When Pb incorporated on the In sublattice in AgInHfS<sub>4</sub> (space group Imma) (sublattice concentration 1/4) is calculated with rev-vdW-DF2, the substitution energy is 1.02 eV.

When As2Se3 (space group C2/m) is calculated with rev-vdW-DF2, the volume is 24.0 Å³/atom. In experiments on it, the volume is 23.13 Å³/atom (diffraction).

When HfPdAu<sub>2</sub>(001) (space group Pmmn) (thickness t = 15.0 Å) is calculated with DFT-HSE06 (remark: doubtful: it includes the strain energy of another functional's geometry), the surface energy is 1.43 J/m2.

We ran DFT-r2SCAN on P incorporated on the N sublattice (next to 4 Al) in ordered Sc<sub>0.4</sub>Al<sub>0.6</sub>N (space group Imm2) (sublattice concentration 1/25) and found that its substitution energy is 2.90 eV.